First-principles data

At the DFT (r2SCAN) level, intermetallic Cu3Sn in P63/mmc, no. 194 shows a V/N of 14 Å³ per atom. As measured, Cu3Sn (Cmcm) has a volume of 14.27 Å³/atom (293 K, diffraction). According to DFT-PBEsol, the rutile-type iridium oxide(0 0 1) surface (7.9 Å thick film) has an electron work function of 5.0 eV. At the DFT-PBE level, the orthorhombic copper germanium selenide(0 1 0) surface in Imm2, no. 44 (17.8 Å thick film) shows a specific surface energy of 0.2 J/m2. According to SevenNet-0 (machine-learned potential), HfTaC2 (hafnium tantalum carbide) in R-3m, no. 166 has a V/N of 12 Å³ per atom. According to MACE-MPA-0 (machine-learned potential), the intermetallic NdY(11-20) surface in R-3m, no. 166 (3.6 Å thick film) (remark: not the ground state) has a specific surface energy of 1.0 J/m2. At the PW91 level, TiTa3NbC5 (titanium tantalum niobium carbide) in R3m, no. 160 shows a density of electronic states g(E) within roughly 0.4 eV on either side of the Fermi level of 0.310 states/eV per atom. At the DFT (r2SCAN) level, the C2 Hf1 Si1(11-20) surface in R3m, no. 160 (9.9 Å thick film) shows a calculated minimum direct band gap of 1.164 eV. At the WC level, Pb3CdSn2Te6 (lead cadmium tin telluride) in Cmmm, no. 65 shows a density of electronic states g(E) within roughly 0.4 eV on either side of the Fermi level of 0.115 states/eV per atom.